DFT results

[HSE12] FeNi₂ (space group P-62m), (10-10) surface plane, slab thickness = 17.6 Å (remark: doubtful: the cells may be in different spin or electronic states, so their differences needn't come from the stated change): work function Φ = 4.34 eV
[r2SCAN] Co2PtNi3 (space group Amm2), (010) surface, 6.4 Å film: spin polarization ratio near the Fermi energy = -71.49 %, largest atomic spin magnetic moment = 2.204 μ_B
[LDA] LiH2N (space group C2/c), sheet, 2 layers: hole effective mass (harmonic mean over directions) = 0.905 m_e
[PBEsol] potassium difluoroiodate (KIO₂F₂) (space group Pca2₁): V/N = 17.3 Å3/atom; vs lab value: volume 17.53 Å³/atom (diffraction)
[r²SCAN+D3(BJ)] TaMo₂S₃Se₃ (space group Cm), two-dimensional crystal, 1 ML: cleavage energy = 0.48 J m-2
[r2SCAN] CaIn₂SnTe₄ (space group P2/m), Cd-for-In substitution (Cd_In) (site 2 of 2), on 1 of 8 sublattice sites: D(E) averaged from about 0.4 eV below to about 0.4 eV above E_F = 0.374 states/eV per atom
[EAM (force field)] Ag₃Al₇ (space group C2/m), (1 1 0) surface plane, slab thickness = 11.5 Å: γ_surf = 1.11 J m-2
[MGGAC] Hf₂Pt₂S₃Se₅ (space group Cm), two-dimensional crystal, 1 ML (remark: doubtful): ionization potential = 6.26 eV
[LDA] Rb₂AgAuH₆ (space group I4/mmm), (1 0 0) surface plane, slab thickness = 5.8 Å (remark: doubtful: it includes the strain energy of another functional's geometry): γ_surf = 0.35 J m-2
[HISS] ordered Hf₁.₅Zr₀.₅Co (space group Pmc2₁), (1 1 0) surface plane, slab thickness = 11.4 Å (remark: doubtful: it includes the strain energy of another functional's geometry): γ_surf = 2.36 J m-2
[r2SCAN] ThCu2P2 (space group P-3m1), (11-20) surface, 4.0 Å film: computed VBM–CBM gap = 0.61 eV
[r²SCAN-L] Cu₃AsS₄ (space group P-43m), Te-for-S substitution (Te_S), on 1 of 16 sublattice sites (remark: doubtful: it includes the strain energy of another functional's geometry): substitution energy = 0.73 eV
[rev-vdW-DF2] Mg₂PdAu₆ (space group C2/m), (0 1 0) surface plane, slab thickness = 3.9 Å (remark: doubtful: it includes the strain energy of another functional's geometry): γ_surf = 1.35 J m-2
[HISS] Chevrel-phase SrMo₆S₈, Br-for-S substitution (Br_S) (3-fold site), on 1 of 16 sublattice sites: D(E) averaged from about 0.4 eV below to about 0.4 eV above E_F = 0.308 states/eV per atom
[PBEsol+SOC] V₃Se₄ (space group C2/m): D(E) averaged from about 0.4 eV below to about 0.4 eV above E_F = 0.633 states/eV per atom, largest atomic spin magnetic moment = 1.814 μ_B, highest atom-resolved orbital moment m_L in absolute value = 0.020 μ_B
[PET-OMat-S (machine-learned potential)] MgLaRhSi2 (space group I-4m2): arithmetic mean of the Voigt and Reuss shear moduli = 55.54 GPa, Young's modulus E in the Hill approximation = 141.1 GPa, C11 = 145.4 GPa, C12 = 84.31 GPa, C13 = 71.25 GPa, C33 = 177.6 GPa
[r²SCAN+D3(BJ)] PtTa₂S₄Se₂ (space group C2/m): D(E) averaged from about 0.2 eV below to about 0.2 eV above E_F = 0.154 states/eV per atom
[PBEsol] Ti3NTe (space group Cmcm), Bi substituting for Ti (site 2 of 2), 1 in 18: D(E) averaged from about 0.4 eV below to about 0.4 eV above E_F = 0.663 states/eV per atom
[HSE06] Cu₂₁SiGe₂ (space group Immm): D(E) averaged from about 0.4 eV below to about 0.4 eV above E_F = 0.206 states/eV per atom, E_mix (ref. Cu₇Si and Cu₇Ge, both Fm-3m) = -0.393 meV atom⁻¹
[PBEsol] YZrGe (space group I4/mmm), As-for-Ge substitution (As_Ge), on 1 of 10 sublattice sites: D(E) averaged from about 0.4 eV below to about 0.4 eV above E_F = 0.982 states/eV per atom
[r2SCAN] MgAgZn₂ (space group I-4m2), (1 0 0) surface plane, slab thickness = 4.1 Å: work function Φ = 3.77 eV
[BEEF-vdW] L21 Co₂FeSi, In-for-Fe substitution (In_Fe), on 1 of 8 sublattice sites: D(E) averaged from about 0.4 eV below to about 0.4 eV above E_F = 0.951 states/eV per atom, spin polarization ratio near the Fermi energy = -63.29 %, total magnetic moment per cell = 40.38 μ_B, largest atomic spin magnetic moment = 2.839 μ_B
[HSE06] AgCu₂O₄ (space group C2/c), N-for-O substitution (N_O), on 1 of 16 sublattice sites: substitution energy = 3.26 eV
[OFR2] Mg4Ag5Zn (space group P4/mmm), (110) surface, 9.2 Å film: work function Φ = 4.11 eV
[LDA] L12 AuCu₃ (space group Pm-3m), Re-for-Au substitution (Re_Au), on 1 of 8 sublattice sites: D(E) averaged from about 0.4 eV below to about 0.4 eV above E_F = 0.373 states/eV per atom
[HSE06] La3Pd4Zn4 (space group C2/m): D(E) averaged from about 0.4 eV below to about 0.4 eV above E_F = 0.449 states/eV per atom
[vdW-DF3-opt1] Mg₃Au₂Ag₂ (space group R-3m): computed VBM–CBM gap = 0.00 eV
[HSE06] cobalt tellurite (CoTeO₃) (space group Pnma), (0 0 1) surface plane, slab thickness = 7.9 Å (remark: not the ground state): computed VBM–CBM gap = 3.64 eV
[HSE06] rubidium calcium chloride (RbCaCl₃) (space group P4/mbm), (1 0 0) surface plane, slab thickness = 11.1 Å: electron affinity = 1.89 eV
[SevenNet-l3i5 (machine-learned potential)] SnGe6Si (space group I-4), Al substituting for Ge (site 2 of 3), 1 in 24: substitution energy = 0.14 eV
[r2SCAN] Nb8Al (space group Fmmm), Zr substituting for Nb (next to 2 Al and 12 Nb), 3.12% Zr: D(E) averaged from about 0.4 eV below to about 0.4 eV above E_F = 1.036 states/eV per atom
[PET-MAD-S 1.6 (machine-learned potential)] CsCNSe (space group Pnma), (0 1 0) surface plane, slab thickness = 9.5 Å: γ_surf = 0.12 J m-2